Calculated properties

GGA-PBE predicts that TiNbO4(010) surface (Cmmm) (d_slab = 6.8 Å) (remark: doubtful: it includes the strain energy of another functional's geometry) has a specific surface energy of 0.5 J m⁻².

PW91 predicts that α-anhydrous cadmium sulfate(100) surface (Pmn2_1) (d_slab = 13.2 Å) (remark: doubtful: it includes the strain energy of another functional's geometry) has a specific surface energy of 0.3 J m⁻².

PBE0@PBE predicts that a thin film exposing the (010) face of gallium sesquiselenide (approximately 12 Å thick) has an ionization energy of 6.4 eV.

GGA-PBE gives a Hg-for-Cd substitution (HgCd) (site 1 of 2) in Cd2ZnS3 (P3m1) (1-in-8 replacement) an a-axis length of 4.072 Å, a cell length c of 10.07 Å, an average distance from the dopant site to its 4 nearest neighbors of 2.567 Å and a ΔV_atom/V_atom of 0.221 %.

PET-MAD-S 1.6 (machine-learned potential) predicts that In3GaAl2P2As4 (Pm) has a volume per atom of 25 Å³ per atom.

SevenNet-0+D3(BJ) (machine-learned potential) gives GaAl4P3Sb2(11-20) surface (R3m) (d_slab = 8.1 Å) a specific surface energy of 0.7 J m⁻².

GGA-PBE predicts that Cu4Al3(11-20) surface (R-3m) (d_slab = 6.7 Å) has a density of electronic states g(E) within roughly 0.2 eV on either side of the Fermi level of 0.331 states/eV per atom.

vdW-DF-cx gives KO3Br(11-20) surface (R3m) (d_slab = 12.1 Å) an ionization energy of 6.6 eV.

GGA-PBE predicts that zinc-blende aluminium arsenide(110) surface (d_slab = 4.1 Å) has an electron affinity (EA) of 3.7 eV. Experiment gives AlAs (zincblende, F-43m) an electron affinity of 3.5 eV (298 K).

r²SCAN predicts that a P-for-Te substitution (PTe) in rhodium ditelluride (Pa-3) (1-in-16 replacement) has a density of electronic states g(E) within roughly 0.4 eV on either side of the Fermi level of 0.576 states/eV per atom.

r²SCAN gives CoAgAl2(110) surface (P4/mmm) (d_slab = 8.1 Å) (remark: doubtful) a work function of 4.7 eV.

PET-MAD-S 1.6 (machine-learned potential) predicts that Tl3Br2I (P-6m2) has a ΔEf of -1.0 eV/atom.

r²SCAN gives the (100) surface of Mo2AsP (Pmn21) (8.2 Å film) (remark: doubtful: it includes the strain energy of another functional's geometry) a specific surface energy of 1.9 J m⁻².

PET-OMAD-S (machine-learned potential) gives Ti3VCN (Imm2) a ΔEf of -1.0 eV/atom.

GGA-PBE gives a neutral N vacancy (VN) (site 3 of 4) in HfTi2N3 (P2/m) (24-site supercell) a density of electronic states g(E) within roughly 0.4 eV on either side of the Fermi level of 0.416 states/eV per atom.

GGA-PBEsol gives Zn5CdS2Se4 (R3) a directionally averaged hole effective mass (harmonic mean) of 0.287 m_e and a ΔE_mix vs. R3 Cd3SSe2 and R3 Zn3SSe2 of 13.5 meV per atom.

rev-vdW-DF2 gives a nanosheet of PbBrI (R3m) (1 ML) (remark: doubtful) an electron affinity (EA) of 4.0 eV.

r²SCAN gives neutral interstitial Cd (Cd_i) in Cd2GeSiO6 (R3) (40-site supercell) a largest atomic shift in the host crystal of 0.383 Å.

HSE gives a (001) film of KI (about 10 Å thick, with Na for the outermost K) an electron affinity (EA) of 2.3 eV.

LAK predicts that a neutral N vacancy (VN) (next to 1 Hf and 5 Zr) in HfZr3NbN5 (Cm) (30-site supercell) has a density of electronic states g(E) within roughly 0.4 eV on either side of the Fermi level of 0.344 states/eV per atom.

GGA-PBE gives the (11-20) surface of anti-CdCl2-type Cs2O (R-3m) (4.1 Å film) a calculated direct band gap of 0.760 eV. Experiment gives bulk Cs2O (R-3m) a smallest direct gap of 2.2 eV (powder, 4.2 K, optical absorption).

GGA-PBEsol gives SiGe (Cm) a calculated maximum bandgap in the neighbourhood of the Fermi energy of 0.426 eV and a calculated gap between the highest occupied and lowest unoccupied levels of 0.426 eV. In the lab, Si0.5Ge0.5 (alloy, amorphous) shows an optical gap of 1.43 eV (film, hydrogenated a-Si,Ge:H, about 50 at.% Ge, magnetron sputtered, Tauc plot).

PBEsol+D3(BJ) predicts that GeSi2N4(100) surface (P2_1/m) (d_slab = 13.5 Å) (remark: doubtful: it includes the strain energy of another functional's geometry) has a specific surface energy of 2.5 J m⁻².

PET-MAD-S 1.6 (machine-learned potential) gives a nanosheet of In4Ga2SeS5 a ΔEf of -0.7 eV/atom.